First-principles data

r2SCAN0 gives As substituting for Se (3-fold site) in BaSiSe3 (C2/m) (8.33% As) (remark: doubtful) a theoretical widest band gap in the vicinity of the Fermi level of 2.325 eV. r²SCAN predicts that Si-site Te (Te_Si) in dimagnesium silicate (#36) (on 1 of 10 sublattice sites) (remark: doubtful: the cell isn't fully relaxed) has a theoretical widest band gap in the vicinity of the Fermi level of 3.914 eV and a theoretical E_gap (HOMO-LUMO) of 3.914 eV. In the lab, undoped Mg2SiO4 (forsterite, Pnma) shows a band gap of 8.4 eV (single crystal). HISS gives LiNaPo (#129) a theoretical widest band gap in the vicinity of the Fermi level of 2.272 eV and a theoretical E_gap (HOMO-LUMO) of 2.272 eV. GGA-PBEsol gives O-site As (As_O) (site 3 of 4) in dilithium tetraborate (#110) (on 1 of 28 sublattice sites) a theoretical widest band gap in the vicinity of the Fermi level of 2.879 eV and a theoretical E_gap (HOMO-LUMO) of 0.967 eV. In the lab, undoped Li2B4O7 (I41cd) shows an optical gap of 7.3 eV (absorption edge). r2SCAN+SOC predicts that zinc molybdenum oxide (#12) has a theoretical widest band gap in the vicinity of the Fermi level of 3.825 eV and a theoretical E_gap (HOMO-LUMO) of 3.825 eV. When ZnMoO4 (P2/c) is measured, the optical gap is 3.17 eV (at an unstated temperature, by optical absorption, on a powder of microcrystals). HSE predicts that CdFr2Se2 (#72) has a theoretical widest band gap in the vicinity of the Fermi level of 2.408 eV and a theoretical E_gap (HOMO-LUMO) of 2.408 eV. DD-RSH-CAM predicts that Ba-site Hf (Hf_Ba) in tetragonal barium dioxide (on 1 of 16 sublattice sites) (remark: doubtful: the cells may differ in a second way, such as a distortion that only some of them made, so their differences needn't come from the stated change) has a theoretical widest band gap in the vicinity of the Fermi level of 5.484 eV, a theoretical E_gap (HOMO-LUMO) of 5.484 eV, a net magnetic moment of the simulation cell (spin only) of 2 μ_B and a largest on-site spin moment of 0.728 μ_B. r2SCAN+D3(BJ) predicts that In5GaSe3S3 (P1) has a theoretical widest band gap in the vicinity of the Fermi level of 1.064 eV and a theoretical E_gap (HOMO-LUMO) of 1.064 eV. HSEsol gives a neutral S vacancy (V_S) (site 4 of 4) in Zn5HgS4Se2 (#1) (24-atom host supercell) a theoretical widest band gap in the vicinity of the Fermi level of 2.018 eV and a theoretical E_gap (HOMO-LUMO) of 2.018 eV. GW (G0W0@r2SCAN) predicts that Li-site Ni (Ni_Li) in cation-ordered rock salt trilithium niobate (on 1 of 12 sublattice sites) (remark: doubtful) has a theoretical widest band gap in the vicinity of the Fermi level of 1.414 eV. LDA+U predicts that Ti substituting for Ge in Mg2GeO4 (Imma) (1 in 4) has a theoretical widest band gap in the vicinity of the Fermi level of 2.916 eV and a theoretical E_gap (HOMO-LUMO) of 2.916 eV. When Mg2GeO4 (spinel, Fd-3m) is measured, the optical gap is 5.1 eV (film, spectroscopic ellipsometry). r²SCAN predicts that Cd4MgSeTe4 (#8) has a theoretical widest band gap in the vicinity of the Fermi level of 1.361 eV and a theoretical E_gap (HOMO-LUMO) of 1.361 eV. mBJ gives In-site Bi (Bi_In) in w-indium(III) nitride (on 1 of 18 sublattice sites) a theoretical widest band gap in the vicinity of the Fermi level of 0.587 eV and a theoretical E_gap (HOMO-LUMO) of 0.587 eV. In the lab, undoped InN (wurtzite, P63mc) shows a band gap of 0.69 eV (298 K). DD-RSH-CAM predicts that Sb substituting for P (next to 4 In) in InGaPAs (P-4m2) (1 in 8) has a theoretical widest band gap in the vicinity of the Fermi level of 1.030 eV and a theoretical E_gap (HOMO-LUMO) of 1.030 eV. DD-RSH-CAM predicts that Nb-site Ru (Ru_Nb) in scheelite lanthanum orthoniobate (on 1 of 8 sublattice sites) (remark: doubtful) has a theoretical widest band gap in the vicinity of the Fermi level of 3.506 eV. As measured, LaNbO4 (C2/c) has an optical gap of 4.35 eV (from a fit that allows for excitons, at an unstated temperature, by diffuse reflectance, on a powder). HSE gives Si-site Ti (Ti_Si) in thortveitite-type indium pyrosilicate (on 1 of 6 sublattice sites) a theoretical widest band gap in the vicinity of the Fermi level of 4.715 eV and a theoretical E_gap (HOMO-LUMO) of 4.715 eV. HSE predicts that Te-site As (As_Te) (next to 3 In) in In5AgTe8 (#111) (on 1 of 16 sublattice sites) (remark: doubtful) has a theoretical widest band gap in the vicinity of the Fermi level of 0.826 eV. Experiment gives undoped In5AgTe8 (P-42m) a band gap of 1.11 eV (optical). AM05 gives Ge substituting for Sb in Na4Ag2PSb (Amm2) (1 in 4) a theoretical widest band gap in the vicinity of the Fermi level of 0.324 eV and a theoretical E_gap (HOMO-LUMO) of 0.000 eV. HSE predicts that CaSrTe4 (#125) has a theoretical widest band gap in the vicinity of the Fermi level of 0.805 eV and a theoretical E_gap (HOMO-LUMO) of 0.805 eV. HSE06+D3(BJ) predicts that Se-site Al (Al_Se) (site 2 of 2) in selenium(IV) oxide (#26) (on 1 of 8 sublattice sites) (remark: doubtful) has a theoretical widest band gap in the vicinity of the Fermi level of 3.322 eV. HSE predicts that Sn5PbTe6 (#12) has a theoretical widest band gap in the vicinity of the Fermi level of 0.352 eV and a theoretical E_gap (HOMO-LUMO) of 0.352 eV. DFT-LDA predicts that Zn5Cd5S8Te2 (#1) has a theoretical widest band gap in the vicinity of the Fermi level of 0.445 eV and a theoretical E_gap (HOMO-LUMO) of 0.445 eV. revTPSS gives RbSbTe2 (R-3m) a theoretical widest band gap in the vicinity of the Fermi level of 0.783 eV and a theoretical E_gap (HOMO-LUMO) of 0.783 eV. GGA-PBEsol predicts that a neutral La-on-Ca antisite defect (La_Ca) in TaLaCa2O6 (#148) (30-atom host supercell) (remark: doubtful: the moment doesn't fit the electron count, so bands are partly filled on this k-mesh) has a theoretical widest band gap in the vicinity of the Fermi level of 3.789 eV and a theoretical E_gap (HOMO-LUMO) of 0.000 eV. RS-DDH predicts that Te-site Cr (Cr_Te) (site 5 of 5) in Ga7Te10 (#155) (on 1 of 20 sublattice sites) has a theoretical widest band gap in the vicinity of the Fermi level of 0.781 eV, a theoretical E_gap (HOMO-LUMO) of 0.781 eV, a net magnetic moment of the simulation cell (spin only) of 4 μ_B and a largest on-site spin moment of 4.023 μ_B. HSE gives BiHg4S2Cl5 (#4) a theoretical widest band gap in the vicinity of the Fermi level of 3.301 eV and a theoretical E_gap (HOMO-LUMO) of 3.301 eV. In the lab, it shows a band gap of 2.52 eV (powder, diffuse reflectance). HSE predicts that N-site S (S_N) (next to 6 Y) in LuYN2 (#164) (5.56% S substitution) has a theoretical widest band gap in the vicinity of the Fermi level of 0.974 eV and a theoretical E_gap (HOMO-LUMO) of 0.000 eV. r2SCAN50 predicts that FeNaCs2Br6 (#139) (remark: not the ground state) has a theoretical widest band gap in the vicinity of the Fermi level of 5.319 eV, a theoretical E_gap (HOMO-LUMO) of 5.319 eV and a largest on-site spin moment of 4.271 μ_B. HLE17 predicts that a neutral Cd vacancy (V_Cd) in cadmium diarsenide (#33) (24-atom host supercell) has a theoretical widest band gap in the vicinity of the Fermi level of 1.079 eV and a theoretical E_gap (HOMO-LUMO) of 0.000 eV. When undoped CdAs2 (I4122) is measured, the band gap is 1.0 eV (approximate value, crystalline). HSE predicts that a neutral As interstitial in BaVAsO6 (P312) (27-atom cell) has a theoretical widest band gap in the vicinity of the Fermi level of 2.692 eV, a theoretical E_gap (HOMO-LUMO) of 2.692 eV, a net magnetic moment of the simulation cell (spin only) of 3 μ_B and a largest on-site spin moment of 0.825 μ_B. WC predicts that wurtz-stannite CZSiS has a theoretical widest band gap in the vicinity of the Fermi level of 1.622 eV and a theoretical E_gap (HOMO-LUMO) of 1.622 eV. Experiment gives it a band gap of 3.04 eV (orthorhombic, wurtzite-derived). DFT-LDA predicts that a neutral interstitial H atom (H_i) in Ti2HfGeO8 (#6) (24-atom host supercell) (remark: doubtful: the moment doesn't fit the electron count, so bands are partly filled on this k-mesh) has a theoretical widest band gap in the vicinity of the Fermi level of 3.302 eV and a theoretical E_gap (HOMO-LUMO) of 0.000 eV.